Calculated properties

HfZrSi2S2 [Imma] / PBEsol / average volume per atom: 16.4 Å3/atom
clinopyroxene MgGeO3 [C2/c], (001) surface, 10.2 Å film / PBE / calculated lowest direct bandgap: 2.665 eV; vs observed: bulk MgGeO3 (Pbca): optical gap 5.68 eV (polycrystal, 295 K, diffuse reflectance)
rhombohedral ordered Sn2SbBr0.75Cl0.25 [R-3m] / LDA / ΔHf: -0.41 eV per atom
2H-SiC [P63mc], (11-20) surface, 9.2 Å film, hydrogen-capped / HSE06@PBE / calculated lowest direct bandgap: 3.817 eV; vs observed: bulk SiC (3C, F-43m): smallest direct gap 6.0 eV (298 K)
GaBi, (110) film, about 9 Å thick, with P for the outermost Bi / PBEsol / avg. NN distance rNN: 2.484 Å / vertical height h between the lowest and highest atoms: 6.236 Å / minimum distance d_min from a substitution site to any atom in the rest of the slab: 2.342 Å
trigonal ZrPtS2Se2 [P-3m1], point defect P(Se) (next to 3 Zr), 1 in 16 / PBE+D3(BJ) / cell length a: 3.660 Å / c-axis lattice parameter: 21.49 Å / average distance from the dopant site to its 3 nearest neighbors: 2.555 Å / volumetric strain based on volume per atom: -1.008 %
WTiS2Te2 [P-6m2], neutral W vacancy, 24-atom cell, from the pure elements / PET-OMat-S (machine-learned potential) (remark: doubtful: it includes the strain energy of another functional's geometry) / E_form: 5.47 eV
ferroelectric LiNbO3 [R3c] / PBEsol / calculated energy gap: 3.49 eV; vs observed: band gap 4.0 eV (approximate value)
hexagonal MnBi (10-10) surface [P6_3/mmc], 7.5 Å film / PBE / surface energy: 0.62 J/m^2
tetragonal RhPt (110) surface [P4/mmm], 9.6 Å film / revPBE / DOS within ~0.2 eV of EF: 1.885 states/eV per atom
monoclinic ordered Sn0.125Ge0.25Si0.625 [Cm] / PBE0 (remark: doubtful: it includes the strain energy of another functional's geometry) / enthalpy of mixing ΔH_mix from the Cm end members Sn3Si5 and Ge3Si5: 19.43 meV per atom
Bi4Te2Se [R-3m], (11-20) surface, 11.0 Å film / PBE / workfunction: 4.13 eV
orthorhombic LaSO (110) surface [Cmce], 8.0 Å film / r2SCAN / IP: 3.94 eV
Pb3SSe2 [P-3m1], (11-20) surface, 6.5 Å film / r2SCAN / IP: 4.40 eV
trigonal LiAu2 [P-3m1], under +1.2% of biaxial strain in the (0001) plane ({111} on the underlying cubic axes) / PBEsol / cell length a: 2.858 Å / c-axis lattice parameter: 6.792 Å
InN (11-20) surface, 7.1 Å film / PBE / EA: 4.89 eV; vs observed: InN (P63mc): electron affinity 5.8 eV (approximate value)